DFT results

Compound; Space group; Case; Theory; Remark; Result; experiment
monoclinic Cd5ZnSSe5; No. 6; ε_[010] = +1.2%, uniaxial; RPBE; -; "energy relative to the unstrained cell 0.539 meV/atom; uniaxial stress, positive in tension 0.494 GPa"; -
tetragonal manganese nickel nitride; No. 115; biaxial ε_∥ = +1.2%, (001) plane; GGA-PBEsol; -; strain normal to the (001) plane -0.591 %; -
hexagonal Co2OS; No. 187; 2.5 GPa; GGA-PBE; doubtful; density of states within about 0.2 eV of the Fermi level 0.610 states/eV per atom; -
AsI3; -; sheet; DFT-LDA; -; hole mass (harmonic mean over directions) 0.740 m_e; -
monoclinic Pd2NiPtGe4; No. 6; biaxial ε_∥ = +3%, (100) plane; GGA-PBEsol; -; "lattice constant a 5.438 Å; lattice constant b 3.686 Å; lattice constant c 6.262 Å; density 10.02 g/cm³; mean distance to the nearest neighbour 2.448 Å; shortest distance from Ni to its first shell of neighbours 2.415 Å"; -
Bi2RuAlO6; P4/mmm; -; SevenNet-0 (machine-learned potential); -; "shear modulus (Hill average) 41.51 GPa; Young's modulus (Hill average) 116.2 GPa; elastic constant C11 231.4 GPa; elastic constant C12 189.4 GPa; elastic constant C13 150.6 GPa; elastic constant C33 297.1 GPa"; -
rhombohedral ScBi2FeO6; No. 146; -; SevenNet-l3i5 (machine-learned potential); -; lowest optical phonon at the zone centre (negative if imaginary) 79.28 cm⁻¹; -
CsCl-type LiAg; Pm-3m; -; GGA-PBEsol; -; "density of states within about 0.2 eV of the Fermi level 0.293 states/eV per atom; shear modulus (Hill average) 14.61 GPa; Young's modulus (Hill average) 39.91 GPa; elastic constant C11 53.62 GPa; elastic constant C12 47.50 GPa; elastic constant C44 35.38 GPa"; -
tetragonal Al2Au; No. 140; biaxial ε_∥ = +2.25%, (110) plane; GGA-PBEsol; -; "lattice constant a 6.189 Å; lattice constant c 5.462 Å; density 7.979 g/cm³; mean distance to the nearest neighbour 2.665 Å; shortest distance from Au to its first shell of neighbours 2.691 Å; longest distance from Au to its first shell of neighbours 2.748 Å"; unstrained Al2Au (fcc, Fm-3m): density 7.71 g/cm³ (X-ray density from lattice constant)
monoclinic InAlS3; No. 8; ε_[010] = -3%, uniaxial; revPBE+D3(BJ); -; volume 19.5 Å³ per atom; -
BaSe3; P-421m; +0.75% biaxial strain in the (001) plane; HSE06@PBE; -; calculated band gap 1.81 eV; unstrained BaSe3 (P-421m): band gap 1.6 eV (powder, optical absorption edge)
monoclinic Pt2PdNiSi4; No. 6; biaxial ε_∥ = -2.4%, (100) plane; MACE-MPA-0 (machine-learned potential); -; volume 14.0 Å³ per atom; -